Computed values

| formula | symmetry | case | experiment | method | remark | result |
|---|---|---|---|---|---|---|
| VTi2Si3 | Amm2, No. 38 | -1.6% biaxial strain in the (100) plane | - | TPSS | - | density of states within about 0.2 eV of the Fermi energy 0.581 states/eV per atom |
| Zn2PS4 | I-42m | - | - | r2SCAN | doubtful | V/N 20.5 Å^3/atom |
| Pt2MnHf | I4/mmm, No. 139 | - | - | AM05 | - | net magnetic moment μ 0.92 μB/atom |
| CsRbK4Te2H2 | I4/mmm | - | - | HSE06 | - | calculated E_g 3.22 eV |
| RbCs3Te2 | P-4m2, No. 115 | - | - | WC | - | hole effective mass (harmonic mean over directions) 1.993 m₀ |
| Ti3V2WRh3Ga3 | Imm2 | - | - | LDA | - | calculated E_g 0.00 eV |
| InSn3Au2 | P-6m2, No. 187 | - | - | HSE06 | doubtful: it relaxed to a cell whose proportions differ from the given one's by over 8% | density of states within about 0.2 eV of the Fermi energy 0.409 states/eV per atom |
| Pb5S2Se3 | I4/mmm, No. 139 | -1.5% biaxial strain in the (001) plane | - | DSH+SOC | doubtful: the gap is so narrow that the bands may be crossed or inverted | calculated E_g 0.11 eV |
| PdRaO3 | P6_3mc, No. 186 | - | - | PBEsol | - | electron band mass 1.23 m₀ |
| MnCuGdGe2 | I-4m2, No. 119 | - | - | PBEsol | - | formation energy -0.50 eV atom⁻¹ |
| Cd2HgS2Se | Imm2 | - | - | r2SCAN | without LO-TO splitting | top zone-centre optical mode 278 1/cm |
| YLaRb2Te4 | P2/m, No. 10 | - | - | MACE-MPA-0 (machine-learned potential) | - | V/N 40.1 Å^3/atom |
| Co4NiNb | F-43m, No. 216 | - | - | PBEsol+DMFT | - | largest lasting magnetic moment of any d shell in the paramagnetic regime 0.516 Bohr magnetons; maximum instantaneous local moment of a d shell 1.756 Bohr magnetons; mass enhancement factor 1.902 |
| Cu6PdPt | P4/mmm, No. 123 | - | - | r2SCAN+rVV10 | - | density of states within about 0.2 eV of the Fermi energy 0.387 states/eV per atom |
| AlAuPt2 | P4/mmm, No. 123 | on the lattice of Pt2CuAl | - | HSE12 | without LO-TO splitting | top zone-centre optical mode 258 1/cm |
| L12 PdCu3 | Pm-3m | at 1.5 GPa | PdCu3 (Pm-3m) at ambient pressure: volume = 12.56 Å³/atom (diffraction) | r2SCAN | - | V/N 12.3 Å^3/atom |